- O3PbSn2 (P4/nmm), -0.75% [001] uniaxial strain: LDA V/N 17 A^3/atom
- Br4Cu2Hg (I-42m): GFN1-xTB (tight binding) lowest zone-center optical phonon frequency (negative if imaginary) 51.43 1/cm
- O6RuSr2Zr (I4/m), under biaxial strain of -0.8% in the (100) plane: PBE magnetic moment 0.2 μB per atom
- BrFSr (P6_3/mmc): SevenNet-l3i5 (machine-learned potential) lowest zone-center optical phonon frequency (negative if imaginary) 59.00 1/cm
- CO4Si (Cc): RPBE V/N 11 A^3/atom
- O5TiW (I4mm): PBE (remark: doubtful) hole eff. mass (directional harmonic avg.) 1.433 m₀
- HfO8SiSn2 (C2), keeping the Sn2GeSiO8 lattice: PBE mean NN distance 1.823 Å, average distance from the Hf site to its 4 nearest neighbors 1.956 Å
- yttrium monoaluminate (YAlO3) (R-3c): MS2 (remark: doubtful: it includes the strain energy of another functional's geometry) E_form -3.4 eV/atom; vs measured: YAlO3 (perovskite, Pnma): formation enthalpy -1813.4 kJ/mol (298 K)
- TaNbC2 (P3m1), on the lattice of TaNbN2: rSCAN density of states within about 0.2 eV of the Fermi energy 0.598 states/eV per atom
- Ba3Mn2S8 (R-3m): PBE (remark: not the ground state; doubtful: so small a gap may close between the k-points) theoretical band gap 0.1 eV
- KO6ScZr2 (Amm2): r2SCAN conduction-band effective mass 1.73 m₀
- Co4HfSi4V (Cmmm): PBEsol magnetic moment 0.1 μB per atom
- rock salt lanthanum monoarsenide (Fm-3m): PBE (remark: doubtful) density of states within about 0.2 eV of the Fermi energy 0.090 states/eV per atom
- Ge2SeS (P4/mmm): PBEsol theoretical band gap 0.0 eV; vs measured: Ge2SeS (alloy, Pnma): band gap 1.28 eV (optical absorption)
- HfPtSi (F-43m), +1% [001] uniaxial strain: HSE06@PBE theoretical band gap 1.5 eV
- HfO6Pb2Ti (P4/mmm), at 1.5 GPa: PBEsol (remark: doubtful) conduction-band effective mass 0.73 m₀